We ran r²SCAN on Bi2O2ClBr (P4mm) and found that its computed smallest direct gap is 3.094 eV.
When AlB<sub>2</sub>P<sub>2</sub>As (No. 44) is calculated with HSE06, the computed band gap is 0.95 eV.
Experimentally, LaVO4 (P21/c) has a volume of 13.91 Å³/atom (diffraction). When tetragonal LaVO4 (I41/amd) is calculated with PET-MAD-S 1.6+D3(BJ) (machine-learned potential), the volume is 15.0 Å³/atom.
When Hf2Ti2C (P-3m1) (on the lattice of Hf2Ti2O) is calculated with r²SCAN (remark: without LO-TO splitting), the highest zone-center phonon is 601 cm-1.
When ordered In<sub>0.2</sub>Ga<sub>0.8</sub>P<sub>0.4</sub>As<sub>0.6</sub> (No. 160) (-1.2% biaxial strain in the (0001) plane) is calculated with MACE-MPA-0 (machine-learned potential) (remark: without LO-TO splitting), the highest zone-center phonon is 356 cm-1.
We ran HSE06 on MoNiGe<sub>2</sub> (No. 99) (on the lattice of MoNiCu2) and found that its computed band gap is 0.00 eV.
When CaFe<sub>2</sub>S<sub>4</sub> (No. 87) is calculated with MS-PBEl, the magnetic moment is 0.00 μB/atom.
When Na3AsS4 (Pmn21) is calculated with LDA, the computed band gap is 2.04 eV.
When ordered Ag<sub>2</sub>LiIn<sub>0.5</sub>Ga<sub>0.5</sub> (No. 65) (on the lattice of Ag4Zn2InGa) is calculated with r²SCAN, the density of states within about 0.2 eV of the Fermi level is 0.306 states/eV per atom.
We ran PBEsol on Ge<sub>2</sub>N<sub>2</sub>O (No. 36) (remark: without LO-TO splitting) and found that its highest zone-center phonon is 881 cm-1.
In the lab, unstrained InN (P63mc) shows a volume of 15.39 Å³/atom (diffraction). We ran PBEsol+D3 on InN (+1.5% uniaxial strain along [1-100]) and found that its volume is 15.7 Å³/atom.
We ran r²SCAN on Ti<sub>2</sub>Pt<sub>2</sub>NiCuAl<sub>2</sub> (No. 115) and found that its density of states within about 0.2 eV of the Fermi level is 0.599 states/eV per atom, its elastic constant C11 is 262.9 GPa, its elastic constant C12 is 117.0 GPa, its elastic constant C13 is 177.4 GPa, its elastic constant C33 is 201.4 GPa and its elastic constant C44 is -3.03 GPa.
We ran rev-vdW-DF2 on AuMg<sub>2</sub>AlTe<sub>4</sub> (No. 121) (at 1.5 GPa) and found that its volume is 30.9 Å³/atom.
We ran r²SCAN+D3(BJ) on AlTe (Fm-3m) and found that its density of states within about 0.2 eV of the Fermi level is 0.418 states/eV per atom, its mean Fermi velocity is 10.29 10⁵ m/s and its energy relative to the R3m structure is 215.1 meV/atom.
When TiRh<sub>2</sub>Li (No. 123) (on the lattice of TiRh2Zn) is calculated with HSE06, the density of states within about 0.2 eV of the Fermi level is 0.345 states/eV per atom and the mean Fermi velocity is 6.789 10⁵ m/s.
We ran HSE06 on SrLaO<sub>4</sub> (No. 8) (+1.5% biaxial strain in the (100) plane) and found that its density of states within about 0.2 eV of the Fermi level is 0.438 states/eV per atom.